DFT results

| crystal | symmetry | system | method | remark | result | experiment |
|---|---|---|---|---|---|---|
| SnGePCl | - | sheet, +2.25% biaxial strain in its plane | LAK | - | theoretical bandgap 1.32 eV | - |
| BaCo9As3P2 | P63/mmc | - | GGA-PBE | - | cell volume per atom 13.8 Å^3/atom | - |
| LaTiAl2O6 | R32 | - | HSE | - | net spin moment 0.10 μB/atom | - |
| sulvanite copper niobium sulfide | - | - | GGA-PBEsol | - | lowest zone-center optical phonon frequency (negative if imaginary) 90.10 cm-1 | - |
| ordered Mg0.75Zn0.25O | Cmmm | - | GGA-PBEsol | - | bulk modulus B 167 GPa | - |
| Ga2AlN3 | P3m1 | ε_[0001] = +1.6%, uniaxial | SevenNet-0 (machine-learned potential) | - | cell volume per atom 11.5 Å^3/atom | - |
| Ba3SrTa2O9 | P63/mmc | biaxially strained by -2.4% in the (10-10) plane | GGA-PBEsol | - | cell volume per atom 15.9 Å^3/atom | unstrained Ba3SrTa2O9 (P63/mmc): volume = 16.34 Å³/atom (diffraction) |
| ordered Ge0.125Si0.875 | C2/m | biaxially strained by +1.5% in the (010) plane | GGA-PBEsol | - | cell volume per atom 20.9 Å^3/atom | - |
| β-cobalt | - | - | WC | - | net spin moment 1.63 μB/atom | saturation moment per atom = 1.7 μB (fcc, approximate value) |
| Sc3AlN4 | Pm | - | r²SCAN | - | mean distance d_avg of the 4 nearest atoms from the Sc site 2.131 Å | - |
| InAlGa2Se6 | Cm | - | HSE06@PBE | - | theoretical bandgap 1.40 eV | - |
| MgO (magnesium oxide) | - | ε_[110] = +1.5%, uniaxial | HSE | - | theoretical min. direct gap 6.034 eV | unstrained MgO (rock-salt, Fm-3m): band gap = 7.8 eV (approximate) |
| MgZnHf2O6 | R3 | biaxially strained by -0.8% in the (0001) plane | GLLB-SC | doubtful | hole effective mass mh* harmonically averaged over directions 2.614 m₀ | - |
| B1 scandium nitride | - | - | TPSS | - | cell volume per atom 11.5 Å^3/atom | volume = 10.94 Å³/atom (diffraction) |
| ordered PbSe0.25Te0.75 | R-3m | ε_[11-20] = -1.5%, uniaxial | rev-vdW-DF2 | - | ΔE vs. the undeformed cell 1.131 meV/atom; stress along the uniaxial loading direction (positive for tension) -0.705 GPa | - |
| SiIn | I-4m2 | - | GGA-PBE | - | density 5.535 g/cm^3; average distance from each atom to its closest neighbor 2.792 Å; unit cell dimension a 5.385 Å; lattice constant c 2.957 Å; mean distance d_avg of the 6 nearest atoms from the In site 2.847 Å | - |
| TiNiSi4 | R-3m | ε_[1-100] = -4.5%, uniaxial | SevenNet-0 (machine-learned potential) | - | ΔE vs. the undeformed cell 6.371 meV/atom; stress along the uniaxial loading direction (positive for tension) -2.957 GPa | - |
| Nb2ZrGeO8 | Pmm2 | - | GGA-PBE | doubtful: it includes the strain energy of another functional's geometry | formation energy from the elements -2.39 eV atom⁻¹ | - |
| beta′-AgZn | Pm-3m | - | optB88-vdW | - | elastic constant C44 48.74 GPa; VRH Poisson's ratio 0.398 | C44 = 54.8 GPa (ultrasonic pulse-echo data of Matsuo 1980) |
| GeBiSbTe4 | R3m | - | rev-vdW-DF2 | - | formation energy from the elements -0.14 eV atom⁻¹ | - |
| PbSn4Te5 | I4/mmm | +3% biaxial strain in the (100) plane | r²SCAN | - | lattice constant c 32.98 Å; density 6.394 g/cm^3; average distance from each atom to its closest neighbor 3.219 Å; min. Te–1NN distance 3.208 Å; maximum distance from Te to its first-shell neighbors 3.367 Å; strain component in the direction normal to (100) -1.786 % | - |
| SnCSi2O8 | C2 | -2.25% biaxial strain parallel to (001), zero out-of-plane strain | GGA-PBE | - | ΔE vs. the undeformed cell 3.964 meV/atom; half-trace of the in-plane stress tensor (compression negative) -1.814 GPa | - |
| tetragonal zirconium dioxide | - | P = 2 GPa | GW (G0W0@PBE) | - | theoretical min. direct gap 5.618 eV | ZrO2 (tetragonal, P42/nmc): smallest direct gap = 5.87 eV (film, nanostructure, 5 nm layers in Al2O3 nanolaminate, Al2O3 absorption subtracted, optical transmission and reflection) |
| Pt3PdSi4 | Pm | biaxially strained by +1% in the (010) plane | GGA-PBEsol | - | unit cell dimension a 5.631 Å; unit cell dimension b 3.524 Å; lattice constant c 6.018 Å; density 11.18 g/cm^3; average distance from each atom to its closest neighbor 2.431 Å; min. Pd–1NN distance 2.435 Å | - |